Simulation summary

Compound  Symmetry  Case  Theory  Remark  top zone-centre optical mode [cm⁻¹]  experimental value
HgInPTe  R3m  keeping the HgInPSe lattice  PET-MAD-S 1.6 (machine-learned potential)  without LO-TO splitting  337  -
ScHfTaO6  P4_2nm  -  r2SCAN+D3(BJ)-ATM  without LO-TO splitting  841  -
HgPbSn2S3Se  Pm  -  DFT (LDA)  without LO-TO splitting  238  -
LiAgTe  P-6m2  -  DFT (LDA)  without LO-TO splitting  177  -
TiCuAl2  P4/mmm  -  PET-OMat-S (machine-learned potential)  without LO-TO splitting  365  -
Cs4Li4Te3Se  I4mm  -  PET-MAD-S 1.6 (machine-learned potential)  without LO-TO splitting  320  -
V3Co2Ir  C2/m  -  PET-OMat-S (machine-learned potential)  without LO-TO splitting  263  -
LiCo2P2  I4/mmm  on the lattice of MgCo2P2  DFT-r2SCAN  without LO-TO splitting  491  -
Sr2CoZnO2Se2  P3m1  -  DFT-r2SCAN  not the ground state; without LO-TO splitting  630  -
MgFeF6  R-3  -  DFT-r2SCAN  without LO-TO splitting  614  -
IrNi  Pm-3m  -  vdW-DF2  without LO-TO splitting  198  -
CaAuCuSi2  I-4m2  -  MACE-MPA-0 (machine-learned potential)  without LO-TO splitting  408  -
Na2Al2SSe3  C2  on the lattice of Ag2Al2SSe3  DFT-PBEsol  without LO-TO splitting  456  -
ZrTiCu  Imma  -  DFT-PBEsol  without LO-TO splitting  275  -
Ti2TaAl3  Pmmm  -  EAM (force field)  doubtful: it relaxed to a cell whose proportions differ from the given one's by over 8%; without LO-TO splitting  262  -
Ta4NiIr7  C2/m  -2% (001) biaxial strain  PET-OMat-S (machine-learned potential)  without LO-TO splitting  216  -
RuRh2Al3  P4/mmm  -  DFT-HSE06  without LO-TO splitting  405  -
zinc-blende BeTe  -  sheared by +6.75% between the [110] and [001] axes  DFT-r2SCAN  without LO-TO splitting  479  BeTe (F-43m): highest zone-centre phonon 461 cm⁻¹ (film, Raman scattering)
Y3AsBi2  P-3m1  -  MACE-MPA-0 (machine-learned potential)  without LO-TO splitting  166  -
HfTiO4  P2/c  -  DFT-PBEsol  without LO-TO splitting  807  -
BaSnWO6  P312  keeping the SrSnWO6 lattice  DFT-PBEsol  without LO-TO splitting  789  -
ε-Bi2O3  Pccn  +3% (100) biaxial strain  DFT-PBEsol  without LO-TO splitting  577  -
Rb2InBiI6  R-3  -2.4% biaxial strain in the (11-20) plane  DFT-PBEsol  without LO-TO splitting  113  -
Y2FeZnC  P4/mmm  uniaxial [110] strain of +2.4%  DFT-HSE06  without LO-TO splitting  688  -